Al₄P₂AsSb (#25), -3% biaxial strain in the (010) plane, other dimensions held by r2SCAN (remark: doubtful) -> conduction-band effective mass 0.26 mₑ
CoGa2 (P4/mmm), on the lattice of AgGa2 by PBE -> lowest zone-center optical phonon frequency (negative if imaginary) 85.37 cm-1
Co₄Fe (#139), -1% uniaxial strain along [100] by PBEsol -> unit-cell parameter c 17.65 Å, mass density 9.226 g/cm3, ⟨dNN⟩ 2.422 Å, shortest Co–neighbor distance in the first coordination shell 2.420 Å, longest Co bond length in the first coordination shell 2.512 Å, average Poisson strain 0.269 %
PbSiCTe (R3m) by HSE06+SOC -> calculated E_gap 0.61 eV
ZnMgO₂ (#31), -0.8% uniaxial strain along [001] by PW91 -> calculated E_gap 1.69 eV; vs experiment: ZnMgO2 (alloy, P63mc): band gap = 4.5 eV (film)
Nb₃Sr₂BaO₉ (#123) by PBE (remark: doubtful) -> mean density of states in a window of roughly ±0.4 eV centred on EF 0.250 states/eV per atom
Al₂CuNi (#123) by PBEsol -> stiffness matrix element C13 134.6 GPa, stiffness matrix element C33 194.2 GPa, stiffness matrix element C44 119.1 GPa, Poisson's ratio νH in the Hill approximation 0.308, longitudinal wave velocity of the polycrystalline aggregate 6.396 km/s, transverse elastic wave velocity in the polycrystal 3.369 km/s
Nb₂ZnCdSe₇ (#5) by PBEsol -> formation energy -0.41 eV/atom
cubic perovskite WLiO₃ (#221) by PBEsol -> cell parameter a 3.866 Å, mass density 6.861 g/cm3, ⟨dNN⟩ 2.093 Å
InAl6Sb5As2 (Imm2) by optB88-vdW -> hole eff. mass (directional harmonic avg.) 0.170 mₑ
Hf₃ZrN₄ (#166) by SevenNet-l3i5 (machine-learned potential) -> bulk modulus 257 GPa
Pd₄GeSi (#59), at 2 GPa by r2SCAN -> mean density of states in a window of roughly ±0.4 eV centred on EF 0.417 states/eV per atom
NiFe (I41/amd) by PBEsol -> calculated E_gap 0.00 eV
In₂Eu₃O₅F₂ (#139) by SevenNet-l3i5 (machine-learned potential) -> bulk modulus 106 GPa
CuGaW2O8 (P2), -3% uniaxial strain along [100] by PBE -> strain energy Es 5.425 meV/atom, axial stress under uniaxial loading (tensile positive) -4.952 GPa
Ni₃Fe₉Tb₂As₇ (#174) by PBE -> average volume per atom 13.7 Å³/atom